| formula | space group | case | functional | remark | result | expt. |
|---|---|---|---|---|---|---|
| monoclinic Ni$_3$CdGe$_4$Se$_8$ | Pm | - | PW91 | doubtful: it includes the strain energy of another functional's geometry | formation energy -0.1 eV per atom | - |
| orthorhombic HfSnO$_4$ | Cmmm | under biaxial strain of +1.6% in the (001) plane | DFT-PBEsol | - | volume 13 Å³ per atom | - |
| orthorhombic FePtPdNi | Pmm2 | under biaxial strain of +2.4% in the (001) plane | DFT-PBE | - | longest distance from Ni to its first shell of neighbours 2.740 Å; strain normal to the (001) plane -2.914 % | - |
| tetragonal HfTiSi$_2$O$_8$ | I$\bar{4}$m2 | biaxially strained by +2.4% in the (001) plane, cell otherwise fixed | DFT-PBEsol | doubtful | electron effective mass 3.67 electron masses | - |
| tetragonal BaSnO$_2$ | P4mm | - | PET-OMat-S (machine-learned potential) | - | shear modulus (Hill average) 27.85 GPa; Young's modulus (Hill average) 69.30 GPa; elastic constant C11 88.96 GPa; elastic constant C12 63.79 GPa; elastic constant C13 22.23 GPa; elastic constant C33 50.52 GPa | - |
| rock-salt HfN | Fm-3m | - | LDA (VWN) | - | density of states at the Fermi level 0.317 states/eV per atom; mean Fermi velocity 10.70 10⁵ m/s | - |
| monoclinic ordered ZnS$_{0.5}$Se$_{0.5}$ | Cm | - | HSE06@PBE | - | computed band gap 2.7 eV | - |
| monoclinic Ni$_3$PtSi$_4$ | Pm | under uniaxial strain of +2.4% in the [001] direction | DFT-r2SCAN | - | computed band gap 0.0 eV | - |
| WSSe | P3m1 | - | DFT (LDA) | - | computed smallest direct gap 0.709 eV | WSSe (alloy, P63/mmc): optical gap 1.77 eV (1 layer, micro-photoluminescence peak) |
| In2Hf2O7 | C2/m | - | DFT-PBEsol | doubtful | hole mass (harmonic mean over directions) 2.565 m_e | - |
| cubic dirubidium sulfide | - | under 3 GPa | PET-MAD-S 1.6 (machine-learned potential) | - | volume 34 Å³ per atom | Rb2S (Fm-3m) at ambient pressure: volume 37.31 Å³/atom (diffraction) |
| Gd2CuO4 | I4/mmm | - | SCAN | - | computed band gap 0.0 eV | optical gap 1.36 eV |
| rock-salt lutetium monosulfide | - | - | DFT-PBEsol | - | density of states within about 0.2 eV of the Fermi level 0.425 states/eV per atom; mean Fermi velocity 9.170 10⁵ m/s | - |
| monoclinic ZrNbO$_4$ | C2/m | - | DFT-PBEsol | - | lowest optical phonon at the zone centre (negative if imaginary) 87.29 cm⁻¹ | - |
| trigonal ordered Na$_{0.5}$Li$_{0.5}$S | P3m1 | P3m1 site ordering, fraction of unlike pairs = 75% | MS2 | doubtful: it includes the strain energy of another functional's geometry | energy relative to the P3m1 order with 50% unlike pairs -15.90 meV/atom | - |
| ScAl3O6 | R3 | - | TPSS | doubtful | hole mass (harmonic mean over directions) 1.017 m_e | - |
| Ba2TiPbO6 | P4/mmm | - | DFT-PBE | - | volume 15 Å³ per atom | - |
| WC-type molybdenum mononitride | - | - | optB88-vdW | - | density of states within about 0.2 eV of the Fermi level 0.572 states/eV per atom; mean Fermi velocity 5.999 10⁵ m/s; energy relative to the P63mc structure 96.85 meV/atom | - |
| rhombohedral ordered Na$_{0.5}$Li$_{0.5}$Cl | R$\bar{3}$m | - | HSE06@PBE | - | computed band gap 6.7 eV | - |
| orthorhombic hafnium germanate (HfGeO$_4$) | Cmmm | - | DFT-PBEsol | - | volume 11 Å³ per atom | HfGeO4 (I41/a): volume 10.34 Å³/atom (diffraction) |
| TaAs | I41md | +1.5% biaxial strain in the (110) plane | DFT-PBEsol | - | energy relative to the unstrained cell 9.808 meV/atom; mean in-plane stress, positive in tension 6.055 GPa | - |
| orthorhombic AgBiPCl | Pmn2$_1$ | - | PBE+D3(BJ) | - | longest distance from Bi to its first shell of neighbours 3.199 Å | - |
| trigonal HfTaNbC$_3$ | P3m1 | - | WC | - | density of states within about 0.2 eV of the Fermi level 0.280 states/eV per atom | - |
| tetragonal TaWMo$_2$Si$_8$ | I$\bar{4}$m2 | - | SCAN | doubtful: it includes the strain energy of another functional's geometry | formation energy -0.4 eV per atom | - |
| β-cobalt metal | - | - | MEAM (force field) | - | volume 11 Å³ per atom | volume 11.13 Å³/atom (diffraction) |
| Al3B5N8 | Amm2 | - | r2SCAN+D3(BJ) | - | computed smallest direct gap 3.090 eV | - |
| hexagonal carborundum (SiC) | P$\bar{6}$m2 | - | SCAN | doubtful: it includes the strain energy of another functional's geometry | energy relative to the R3m structure 1439 meV/atom | - |
| In4Al2P3As3 | Pmm2 | - | DFT-PBEsol | - | longest distance from P to its first shell of neighbours 2.553 Å | - |
| orthorhombic La$_2$Ni$_2$Ga$_3$Al | Amm2 | - | MACE-MPA-0 (machine-learned potential) | without LO-TO splitting | highest zone-center phonon 275 cm⁻¹ | - |
| orthorhombic Nb$_3$Al$_5$ | Pmmm | biaxially strained by +1.5% in the (001) plane, cell otherwise fixed | DFT-PBEsol | - | mean distance to the nearest neighbour 2.770 Å; shortest distance from Al to its first shell of neighbours 2.724 Å; longest distance from Al to its first shell of neighbours 3.039 Å | - |
| orthorhombic ordered In$_{0.5}$Al$_{0.5}$Bi | Pmmm | - | revTPSS | doubtful: it includes the strain energy of another functional's geometry | formation energy 0.1 eV per atom | - |
| tetragonal Sc$_2$AsPO$_8$ | I$\bar{4}$m2 | under uniaxial strain of +2% in the [100] direction | DFT-PBE | - | volume 12 Å³ per atom | - |